Computed values

Y2Po3 (Fddd), (103) surface / DFT (r2SCAN) / surface formation energy 0.36 J/m^2
monoclinic Bi₂Mg₈O₁₁ (C2, no. 5) / r2SCAN+U / V/N 11.3 Å3/atom
rhombohedral KPa₂ScP₄ (R3̄m, no. 166) / DFT (r2SCAN) / ρ 5.82 g/cm3 / formation energy ΔE_cp relative to the most competing phases 40 meV per atom / Fermi-level density of states 0.54 per eV per atom
Sn3Ge3N8 (R-3m) / DFT (r2SCAN) / elastic shear modulus 141 GPa / modulus of elasticity 346 GPa
Ir7Cu (Fm-3m), interstitial H / DFT (r2SCAN) / H–host binding energy for a single guest atom -0.51 eV / change in cell volume induced by one extra hydrogen atom 3.0 Å³ / change in total magnetic moment of the cell on adding one H atom 0.00 Bohr magnetons
monoclinic manganese(II) pyroarsenate (Mn₂As₂O₇) (P2₁/c, no. 14) / DFT (r2SCAN) / magnetic moment per atom 0.00 Bohr magnetons per atom
hexagonal TaGeSi (P6₁22, no. 178) / DFT (r2SCAN) / ρ 10.25 g/cm3 / formation energy ΔE_cp relative to the most competing phases 82 meV per atom / cohesive energy E_c 5.81 eV per atom / Fermi-level density of states 0.42 per eV per atom
rhombohedral perovskite BiAlO₃, v_O⁰ center / DFT (r2SCAN) / vacancy-induced change in total magnetic moment 0.00 Bohr magnetons
Li2BeB4C4 (P21/m) / r2SCAN+rVV10 / E_form -0.31 eV per atom
CdSc4Hf(AsO4)6 (C2) / DFT (r2SCAN) / V/N 10.6 Å3/atom
orthorhombic KAgIn₂S₄ (Pma2, no. 28) / r2SCAN+rVV10 / magnetic moment per atom 0.00 Bohr magnetons per atom
orthorhombic GeAs₂Se (001) surface (Pmc2₁, no. 26) / r2SCAN+rVV10 / surface formation energy 0.23 J/m^2
SrLaTa4N8 (Amm2) / DFT (r2SCAN) / magnetic moment per atom 0.00 Bohr magnetons per atom
trigonal BiZn₆Al₆Ir₅O₂₄ (P3̄m1, no. 164) / DFT (r2SCAN) / ρ 7.74 g/cm3 / formation energy ΔE_cp relative to the most competing phases 174 meV per atom / cohesive energy E_c 5.09 eV per atom
rhombohedral TmHfN₂ (101̄4) surface (R3̄m, no. 166) / DFT-PBEsol / surface formation energy 1.51 J/m^2
fcc zinc (100) surface / DFT (r2SCAN) / surface formation energy 0.82 J/m^2; vs measured: Zn (phase not stated): mean surface energy 0.83 J/m² (at the melting point)
hexagonal Ta₂VCo₃ (P6₃/mmc, no. 194) / DFT (r2SCAN) / elastic shear modulus 120 GPa / modulus of elasticity 312 GPa
orthorhombic AgCuTh₂N₂Se₂ (Pccm, no. 49) / hybrid DFT (HSE06) / E_form -1.41 eV per atom
BaCu2Si (P63/mmc), (11-20) surface / DFT (r2SCAN) / surface formation energy 0.85 J/m^2
orthorhombic Zr₃Al₆Ge (151) surface (Cmmm, no. 65) / DFT (r2SCAN) / surface formation energy 1.38 J/m^2
tetragonal CoPd (P4/nmm, no. 129) / DFT (r2SCAN) / ρ 10.60 g/cm3 / formation energy ΔE_cp relative to the most competing phases 32 meV per atom / cohesive energy E_c 4.40 eV per atom / Fermi-level density of states 0.73 per eV per atom
ErGa (Cmcm) / DFT (r2SCAN) / area-weighted mean surface energy from the Wulff construction 1.14 J/m^2 / area fraction of the dominant facet family in the Wulff shape 54 % / Wulff shape flatness 1.23 / equilibrium crystal shape (ECS) elongation 1.07 / Wulff shape sphericity Ψ 0.88 / ΔE_f (5 nm particle) -0.523 eV per atom
Ti2Rh3Ga (C2/m) / DFT-PBEsol / E_form -0.81 eV per atom
Hf6Os7Ga16 (Fm-3m) / DFT (r2SCAN) / E_form -0.32 eV per atom
trigonal Sc₂Ru₅RhAl₄ (P3̄m1, no. 164) / SCAN / E_form -0.83 eV per atom
chalcopyrite cadmium tin phosphide / DD-r2SCANH with spin-orbit coupling / calculated energy gap 1.27 eV; vs measured: band gap 1.17 eV
tetragonal LaY₁₀AcN₁₂ (P4mm, no. 99) / DFT (r2SCAN) / calculated lowest direct bandgap 0.28 eV
cubic NiCd₄ (411) surface (Im3̄m, no. 229), spin polarization neglected / DFT (r2SCAN) / surface formation energy 0.87 J/m^2
tetragonal Ta₂Te (P4/nmm, no. 129) / r2SCAN+rVV10 / calculated energy gap 0.00 eV
rhombohedral PbSnP₄N₈ (112̄3) surface (R3m, no. 160) / r2SCAN+rVV10 (remark: may be polar) / surface formation energy 1.68 J/m^2
α-cristobalite silicon dioxide (111) surface (P4₁2₁2, no. 92) / DFT (r2SCAN) (remark: perhaps lowered by a distortion) / surface formation energy 2.07 J/m^2; vs measured: SiO2 (phase not stated): mean surface energy 0.287 J/m² (surface free energy in vacuo)
triclinic CuGa₃TeS₄ (P1, no. 1) / hybrid DFT (HSE06) / calculated energy gap 2.40 eV